compound; symmetry; case; method; result; lab value
ZrH2Si2O5; C2; -; r²SCAN+D4; exfoliation energy 11.9 meV Å⁻²; -
AgNiF3; C2/m; start: HSE06; spin-polarised G0W0 from HSE06; HSE06+G0W0 offset of the lowest empty d level above the conduction band minimum 1.87 eV; -
yttrium(III) bromide; R-3; -; an optimally tuned hybrid (PBE-based, with a spin-orbit correction); calculated Eg^dir − Eg (optimally tuned hybrid) 0.29 eV; -
GdTa3C4; R-3m; -; r²SCAN; cell volume per atom 12.2 Å3/atom; -
CsZn2PS; I4mm; -; HSE06; calculated lowest direct bandgap 2.64 eV; -
KNd2NiO5; P21/c; -; r²SCAN+U; D_calc 6.04 g/cm^3; -
chlorate of potash phase I; -; -; PBE; cell volume per atom 18.9 Å3/atom; volume 17.05 Å³/atom (diffraction)
MoFe3GaAl; P4/nmm; -; r²SCAN; calculated bandgap energy 0.00 eV; -
rubidium ferrite; P6322; -; r²SCAN+U; "D_calc 4.17 g/cm^3; energy relative to competing phases 82 meV per atom"; -
Ag2In2GeS6; Cc; gap: G0W0, wavelength: 589, thickness: 500; G0W0 from r²SCAN; calculated G0W0 band gap to which the spectrum is shifted 2.20 eV; optical gap 2.0 eV (single crystal, 200 K)
BaCuAs; P63/mmc; -; PBEsol; "e-ph-limited resistivity at 300 K, minimised over current direction 50.71 μΩ-cm; ratio of the largest to the smallest principal resistivity 2.65; ρ(300 K) for 8 nm × 8 nm wire 125.4 μΩ-cm"; -
MnCrVSe3; Cc; -; r²SCAN; formation energy from the elements -0.86 eV atom⁻¹; -
diindium tritelluride; R3m; -; HSE06; calculated bandgap energy 1.02 eV; In2Te3 (F-43m): band gap 1.2 eV
CoGeO3(OH); Pm; no spin; r²SCAN; formation energy from the elements -1.44 eV atom⁻¹; -
LaZr2Zn6; P6/mmm; -; r²SCAN; formation energy from the elements -0.38 eV atom⁻¹; -
CsK2Cu3Sb2; R-3m; -; r²SCAN; cell volume per atom 30.0 Å3/atom; -